First-principles data

When monoclinic C20H8N2S4 in P2_1 (at 6 GPa) is calculated with HSE06+D3(BJ), the V/N is 9.5 Å3/atom. As measured, C20H8N2S4 (P21) at ambient pressure has a volume of 12.16 Å³/atom (298 K, diffraction). We ran MACE-MPA-0 (machine-learned potential) on monoclinic NpSi2 in C2/c (+3% biaxial strain in the (001) plane) and found that its V/N is 19.0 Å3/atom. We ran PBEsol on tetragonal GdRu2Si2 in I4/mmm and found that its V/N is 16.4 Å3/atom. We ran MACE-MPA-0 (machine-learned potential) on tetragonal Nb6MoPd in I4/mmm (-0.5% biaxial strain in the (110) plane) and found that its V/N is 17.3 Å3/atom. When trigonal Zn6SSe4Te in P3m1 is calculated with MACE-MPA-0 (machine-learned potential), the V/N is 24.1 Å3/atom. When triclinic C18H10Cl2O2S2 in P-1 is calculated with HSE06+D3, the V/N is 11.5 Å3/atom. Measurements on C18H10Cl2O2S2 (P-1) find a volume of 11.20 Å³/atom (130 K, diffraction). When rhombohedral Hf2V3Rh in R-3m (+0.5% biaxial strain in the (0001) plane) is calculated with r²SCAN+SOC, the V/N is 16.2 Å3/atom. When tetragonal KNaSe in P4/nmm is calculated with r²SCAN, the V/N is 28.8 Å3/atom. Experimentally, KNaSe (Pnma) has a volume of 28.00 Å³/atom (diffraction).